DFT results

crystal & space group & theory & remark & result & experiment \\
\hline
CdI2-type magnesium iodide & - & rev-vdW-DF2 & - & theoretical least direct gap 3.53 eV & - \\
AlTl2TeI3 & P21 & r²SCAN & - & theoretical least direct gap 2.02 eV & - \\
CsLiWO4 & C2221 & HSE & - & theoretical least direct gap 6.16 eV & - \\
MgBaSbF & P4/nmm & HSE & - & theoretical least direct gap 1.75 eV & - \\
PbAc2I2 & P-3m1 & vdW-DF-cx & - & theoretical least direct gap 0.38 eV & - \\
Ca2PI & R-3m & r2SCAN+rVV10 & - & theoretical least direct gap 2.18 eV & - \\
NbIO6 & P21/c & HSE & - & theoretical least direct gap 3.16 eV & - \\
Rh2Cs3I9 & P-3m1 & HSE & - & theoretical least direct gap 1.24 eV & - \\
Bi2YO4I & P4/mmm & HSE & - & theoretical least direct gap 2.81 eV & - \\
BeCuTlSe2 & Cccm & HSE & - & theoretical least direct gap 1.56 eV & - \\
orthorhombic lead antimonate & Ima2 & HSE & - & theoretical least direct gap 3.34 eV & - \\
YSr2SbO6 & P21/c & HSE & - & theoretical least direct gap 5.85 eV & - \\
Ag3PS4 & Pmn21 & HSE & - & theoretical least direct gap 2.25 eV & optical gap 2.43 eV (at room temperature, by diffuse reflectance) \\
CdAgSb2O7 & Imma & r²SCAN & - & theoretical least direct gap 0.55 eV & - \\
rubidium germanium chloride (RbGeCl3) & P21/m & r2SCAN+rVV10 & - & theoretical least direct gap 3.99 eV & optical gap 3.9 eV (powder, UV-visible absorption edge) \\
Ca3Tl2O6 & C2 & r²SCAN & - & theoretical least direct gap 1.92 eV & - \\
lithium scandate (LiScO2) & I41/amd & HSE & - & theoretical least direct gap 5.78 eV & - \\
potassium dihydrogen vanadate (KVO2(OH)2) & Fdd2 & B3LYP & - & theoretical least direct gap 5.77 eV; density 2.26 g/cm³ & - \\
GaMgIO6 & P312 & HSE & - & theoretical least direct gap 2.79 eV & - \\
CuErBaSe3 & Cmcm & HSE & 4f levels left out & theoretical least direct gap 2.04 eV & - \\
BaPb(OH)4 & P2 & HSE & - & theoretical least direct gap 4.32 eV & - \\
Hg2Cs3F7 & I4/mmm & HSE & - & theoretical least direct gap 4.73 eV & - \\
valentinite (antimony trioxide) & - & HSE & - & theoretical least direct gap 3.19 eV & optical gap 3.32 eV (taking the transition as direct, at an unstated temperature, by diffuse reflectance, on a powder) \\
Ca4BaTe5 & P63/mmc & HSE & - & theoretical least direct gap 3.05 eV & - \\
Ga7Hg2Cu7Cl32 & P1 & HSE & - & theoretical least direct gap 1.98 eV; theoretical band gap with spin-orbit coupling 1.93 eV & - \\
GdSAt & Pmmn & r2SCAN+rVV10 & - & theoretical least direct gap 2.50 eV & - \\
perovskite cesium calcium hydride & Pm-3m & HSE & - & theoretical least direct gap 4.30 eV & - \\
ThNa2F6 & P321 & HSE & - & theoretical least direct gap 9.17 eV & - \\
Hg4Se3S5O28 & P1 & HSE06+D3 & - & theoretical least direct gap 3.94 eV; density 4.17 g/cm³; energy above competing phases 79 meV/atom & - \\
YAgTe2 & Pnma & HSE & - & theoretical least direct gap 1.88 eV & - \\
tantalum dioxyfluoride (TaO2F) & P4/mmm & HSE & - & theoretical least direct gap 4.08 eV & TaO2F (perovskite-type with empty A site, Pm-3m): band gap 4.1 eV (powder, diffuse reflectance) \\
ZnCa2Si2O7 & P-421m & r²SCAN & - & theoretical least direct gap 5.01 eV & - \\